First-principles data

r2SCAN meta-GGA run on CuCrO₂ (space group No. 12), +1% biaxial strain parallel to (001) finished: m_h* (harmonic average over directions) = 1.587 m_e, largest atomic spin magnetic moment = 2.822 μ_B [experimental value: CuCrO2 (R-3m): ordered moment = 2.8 μB (for Cr, give or take 0.2, the largest moment of an elliptical helix, at 5 K, by neutron diffraction, on a single crystal)]
GGA-PBEsol run on ordered Mg₀.₇₅Zn₀.₂₅O (space group No. 12), shear strain of +2.25% between the [100] and [010] directions finished: m_h* (harmonic average over directions) = 1.211 m_e, energy relative to the unstrained structure = 1.349 meV per atom, τ = 2.037 GPa
PBE+D3(BJ) run on ordered SnS₁.₅Se₀.₅ (space group No. 26), +2.4% [010] uniaxial strain (remark: doubtful) finished: m_h* (harmonic average over directions) = 0.683 m_e
vdW-DF-cx run on ilmenite-type LiAsO₃ (space group No. 148) (remark: doubtful) finished: m_h* (harmonic average over directions) = 2.961 m_e